Simulation summary

LaYAl2O6 (R32), +1.2% uniaxial strain along [11-20] / r2SCAN+D3(BJ) / volume 11 Å³ per atom
In$_{2}$NSb (P$\bar{4}$m2) / GGA-PBE / density 6.122 g/cm³ / mean distance to the nearest neighbour 2.413 Å / lattice constant a 3.949 Å / lattice constant c 6.356 Å / mean distance from the N site to its 4 nearest neighbours 2.263 Å
CsCl-type CoFe / r2SCAN+rVV10 / formation energy -0.2 eV per atom
GeSi$_{2}$ (P3m1) / GFN1-xTB (tight binding) / electron effective mass 0.32 electron masses
WC-type vanadium nitride / GFN1-xTB (tight binding) / volume 8 Å³ per atom; vs measured: VN (Fm-3m): volume 8.79 Å³/atom (diffraction)
SiZr2GeO8 (P-4m2) / MACE-MPA-0 (machine-learned potential) / volume 11 Å³ per atom
ordered AlP$_{0.5}$Sb$_{0.5}$ (R3m), (0001) biaxial strain, ε = +1.6% / GGA-PBE / volume 26 Å³ per atom
Fe$_{2}$Co$_{5}$ (I4/mmm), (001) biaxial strain, ε = -1% / LDA (remark: doubtful) / lattice constant a 2.367 Å / lattice constant c 24.07 Å / density 10.01 g/cm³ / mean distance to the nearest neighbour 2.367 Å / shortest distance from Fe to its first shell of neighbours 2.367 Å / longest distance from Fe to its first shell of neighbours 2.398 Å
SrZn$_{13}$ (Fm$\bar{3}$c), (001) biaxial strain, ε = -2% / MACE-MPA-0 (machine-learned potential) / energy relative to the unstrained cell 5.850 meV/atom / mean in-plane stress, positive in tension -2.960 GPa
ordered Na$_{0.6}$Li$_{0.4}$F (R$\bar{3}$m), +4.5% [0001] uniaxial strain, lateral dimensions fixed / GGA-PBE / calculated smallest direct gap 6.610 eV
Hg2PCl (P3m1) / r²SCAN / lattice constant a 4.315 Å / lattice constant c 7.148 Å / density 6.736 g/cm³ / mean distance to the nearest neighbour 2.550 Å
InCu3O2 (R-3m), -1.6% biaxial strain in the (0001) plane / GGA-PBEsol / calculated band gap 0.0 eV
sodium metaphosphate (R$\bar{3}$c), (0001) biaxial strain, ε = +1.5% / r²SCAN / lattice constant a 5.419 Å / lattice constant c 15.95 Å / density 2.505 g/cm³ / mean distance to the nearest neighbour 1.662 Å / shortest distance from P to its first shell of neighbours 1.480 Å / longest distance from P to its first shell of neighbours 1.480 Å; vs measured: unstrained NaPO3 (phase not stated): density 2.476 g/cm³ (described as glassy mass)
Ag$_{4}$C$_{2}$N$_{3}$F$_{3}$ (P$\bar{6}$2m) / r2SCAN+D4 (remark: doubtful: it includes the strain energy of another functional's geometry) / formation energy 0.4 eV per atom
CaPbC$_{2}$O$_{6}$ (R$\bar{3}$) / GGA-PBEsol / formation energy -1.9 eV per atom
ScAlB4 (Pmmm) / PET-OMat-S (machine-learned potential) / lowest optical phonon at the zone centre (negative if imaginary) 188.4 cm⁻¹
Fe$_{2}$CoNi (Fm$\bar{3}$m) / revPBE / density of states within about 0.2 eV of the Fermi level 1.441 states/eV per atom / mean Fermi velocity 2.052 10⁵ m/s / spin polarisation near the Fermi level -80.24 % / largest spin moment on one atom 2.765 μB
SnGe$_{2}$SiO$_{8}$ (C2) / GGA-PBEsol / static dielectric constant 6
Ti$_{2}$TaNbW$_{4}$ (P2/m), ε_[100] = -0.75%, uniaxial / PET-OMat-S (machine-learned potential) / energy relative to the unstrained cell 0.448 meV/atom / uniaxial stress, positive in tension -1.175 GPa
C15 LaNi2 (Fd-3m), -4.5% biaxial strain in the (001) plane / GGA-PBE / lowest optical phonon at the zone centre (negative if imaginary) 90.11 cm⁻¹
Hf$_{7}$V (P$\bar{6}$m2) / GGA-PBEsol (remark: doubtful: the average over energy may be far from the value at the Fermi level itself, and can even change the other way) / density of states within about 0.2 eV of the Fermi level 1.213 states/eV per atom
Ti$_{3}$VO$_{8}$ (C2/m) / GGA-PBEsol (remark: doubtful) / density of states within about 0.4 eV of the Fermi level 0.286 states/eV per atom / spin polarisation near the Fermi level 83.16 %
Ni$_{2}$AgSn (Fm$\bar{3}$m) / GGA-PBEsol / bulk modulus 158 GPa
GeSb2Te4 (R-3m), +1% uniaxial strain along [1-100] / LDA / energy relative to the unstrained cell 0.321 meV/atom / uniaxial stress, positive in tension 0.326 GPa